ordered In$_{0.5}$Ga$_{0.5}$As$_{0.5}$P$_{0.5}$ (space group Pmc2$_1$, no. 26) by DFT (PBE) -> lattice constant a 4.125 Å, lattice constant b 7.159 Å, lattice constant c 6.768 Å, density 4.826 g/cm³, mean distance to the nearest neighbour 2.461 Å
Sn$_2$SeO$_3$ (space group R-3m, no. 166) by WC -> bulk modulus 75 GPa
BaMnSb$_2$ (space group I4/mmm, no. 139), P = 2 GPa by DFT (PBEsol) -> net magnetic moment 0.00 μB per atom
AlB$_5$N$_4$Sb$_2$ (space group Cm, no. 8) by DFT-LDA -> volume 13.5 Å³ per atom
Pb3ZrTi2O9 (space group P4mm), +3% uniaxial strain along [110] by PBEsol+U -> calculated band gap 2.16 eV
Ta$_2$V$_3$CN$_4$ (space group P3m1, no. 156), biaxially strained by +2.4% in the (10-10) plane by r2SCAN meta-GGA -> calculated band gap 0.00 eV
NaLaZr2O6 (space group P4/mmm) by SevenNet-0 (machine-learned potential) -> shear modulus (Hill average) 69.58 GPa, Young's modulus (Hill average) 182.6 GPa, elastic constant C11 286.3 GPa, elastic constant C12 76.33 GPa, elastic constant C13 106.7 GPa, elastic constant C33 309.8 GPa
cubic Nb$_3$Sn, P = 6 GPa by WC -> calculated band gap 0.00 eV [lab value: Nb3Sn (A15, Pm-3n) at ambient pressure: band gap = 0 eV (a metal, no gap)]
YAg$_2$InH$_8$ (space group I-4, no. 82) by PET-MAD-S 1.6 (machine-learned potential) (remark: without LO-TO splitting) -> highest zone-center phonon frequency 1444 cm⁻¹
ordered W$_{0.5}$Mo$_{0.5}$Se$_2$, 2D sheet by SCAN -> ionization potential 5.41 eV
ordered TiS$_{0.5}$SeTe$_{0.5}$ (space group P3m1, no. 156) by rev-vdW-DF2 -> volume 23.0 Å³ per atom
ordered GaSb$_{0.5}$As$_{0.5}$ (space group P3m1, no. 156), biaxially strained by +3% in the (0001) plane by DFT (PBE) -> energy relative to the unstrained cell 16.01 meV/atom, mean in-plane stress, positive in tension 3.083 GPa
InGaAlN$_3$ (space group Cc, no. 9), under uniaxial strain of +1.6% in the [010] direction by DFT (PBE) -> energy relative to the unstrained cell 2.331 meV/atom, uniaxial stress, positive in tension 3.767 GPa
Ge2SSe, sheet by rev-vdW-DF2 -> electron affinity 3.68 eV
GeBi$_2$S$_4$, 2D sheet by DFT-LDA -> mean distance to the nearest neighbour 2.667 Å, height between the outermost atoms 9.851 Å, lattice constant a 3.861 Å, mean distance from the Bi site to its 6 nearest neighbours 2.807 Å
Sr$_3$HfTiO$_7$ (space group I4mm, no. 107), under uniaxial strain of +0.75% in the [001] direction by DFT (PBEsol) -> lattice constant a 4.000 Å, lattice constant c 20.60 Å, density 6.059 g/cm³, mean distance to the nearest neighbour 2.129 Å, shortest distance from O to its first shell of neighbours 1.925 Å, longest distance from O to its first shell of neighbours 2.101 Å
ordered In$_{0.5}$Ga$_{0.5}$Sb (space group P4/mmm, no. 123) by DFT (PBE) -> formation energy 0.10 eV per atom
YAl$_2$Si$_2$ (space group P-3m1, no. 164), P = 8 GPa by DFT (PBE) -> volume 18.5 Å³ per atom [lab value: YAl2Si2 (P-3m1) at ambient pressure: volume = 20.06 Å³/atom (diffraction)]
layered perovskite Sr$_2$RuO$_4$ (space group I4/mmm, no. 139), biaxially strained by +2% in the (100) plane by PET-OMat-S (machine-learned potential) -> volume 14.3 Å³ per atom [lab value: unstrained Sr2RuO4 (I4/mmm): volume = 13.60 Å³/atom (diffraction)]
ordered SnS$_{0.75}$Se$_{1.25}$ (space group Cm, no. 8), Cm ordering, 50% unlike pairs by PET-OMat-S+D3(BJ) (machine-learned potential) -> formation energy -0.43 eV per atom
hcp Pd (space group P6$_3$/mmc, no. 194), P = 4.5 GPa by SCAN -> density of states within about 0.2 eV of the Fermi level 2.148 states/eV per atom, mean Fermi velocity 2.496 10⁵ m/s
Nb5CN4 (space group R-3m) by DFT (PBEsol) -> volume 10.6 Å³ per atom
Ce$_3$Tl (space group Pm-3m, no. 221) by r2SCAN meta-GGA -> calculated band gap 0.00 eV
InAlO$_3$ (space group R32, no. 155), biaxially strained by -1.5% in the (11-20) plane by MACE-MPA-0 (machine-learned potential) -> energy relative to the unstrained cell 4.813 meV/atom, mean in-plane stress, positive in tension -4.870 GPa
SrPb2TeO6 (space group Fm-3m) by SevenNet-l3i5 (machine-learned potential) -> volume 15.9 Å³ per atom
CuInO$_2$ (space group P4mm, no. 99) by DFT (PBE) -> density of states within about 0.2 eV of the Fermi level 0.375 states/eV per atom, mean Fermi velocity 4.858 10⁵ m/s
TiV2W3N6 (space group Imm2) by MACE-MPA-0 (machine-learned potential) -> volume 9.5 Å³ per atom
ordered GaP$_{0.5}$Sb$_{0.5}$ (space group F-43m, no. 216) by DFT-LDA (remark: doubtful: it includes the strain energy of another functional's geometry) -> energy relative to the R3m order 0.296 meV/atom
GeSi3 (space group Pmn21), -1.5% biaxial strain in the (001) plane by MACE-MPA-0 (machine-learned potential) (remark: without LO-TO splitting) -> highest zone-center phonon frequency 422 cm⁻¹ [lab value: Si0.75Ge0.25 (diamond-type random alloy, Fd-3m): highest zone-centre phonon = 502 cm⁻¹ (film, 300 K, Raman scattering)]
LaFe$_2$Si$_2$ (space group I4/mmm, no. 139) by DFT (PBEsol) -> density of states within about 0.2 eV of the Fermi level 0.703 states/eV per atom
Cs₂TaNbO₆ (space group #25), (001)-plane biaxial strain: -1.2% by WC (remark: doubtful) -> hole mass (harmonic mean over directions) 1.553 m_e
ordered Zr$_{0.5}$Ti$_{0.5}$Si (space group Pmn2$_1$, no. 31), biaxially strained by -1% in the (010) plane by optB88-vdW -> density of states within about 0.2 eV of the Fermi level 0.308 states/eV per atom